First-principles data

* BrCs2H3K2 in Pmmm: LDA mean atomic volume 30.0 Å^3/atom
* Br6MgSn in R-3, ε_biax = -1.5% in the (0001) plane: HSE06 mean atomic volume 28.6 Å^3/atom
* caesium lead bromide (CsPbBr3) in Cmcm: PBEsol mean atomic volume 37.2 Å^3/atom [measured: CsPbBr3 (Pnma): volume 39.66 Å³/atom (293 K, diffraction)]
* BaN8OSi6 in Imm2, at 6 gigapascals: PET-MAD-S 1.6 (machine-learned potential) mean atomic volume 11.5 Å^3/atom
* La3Zn2Ga in P4/mmm: PBEsol mean atomic volume 25.2 Å^3/atom
* BaPdO3 in Pm-3m: LDA mean atomic volume 12.9 Å^3/atom
* CoNi2Pd in P4/mmm: r2SCAN+rVV10 mean atomic volume 11.8 Å^3/atom
* Al3Cu2RhZr3 in P-62m: r2SCAN mean atomic volume 16.8 Å^3/atom
* Ag2CdPbS4 in I-42m: LDA mean atomic volume 23.9 Å^3/atom
* VTaSi in P4/nmm: optB88-vdW mean atomic volume 15.7 Å^3/atom
* Cs2NaCdF6 in Fm-3m, +2.4% biaxial strain in the (001) plane: HSE06 mean atomic volume 18.7 Å^3/atom
* AsBiSe in C2/m, at 2 gigapascals: LDA mean atomic volume 25.4 Å^3/atom
* FePt5 in Cmmm: SOGGA mean atomic volume 14.4 Å^3/atom
* Al2GaInN4 in P-42m, at 5 gigapascals: N12 mean atomic volume 11.3 Å^3/atom
* BaFeRhP2 in I-4m2: HSE06 mean atomic volume 18.6 Å^3/atom
* InS3Y in Cmc2_1: PET-OMat-S+D3(BJ) (machine-learned potential) mean atomic volume 25.4 Å^3/atom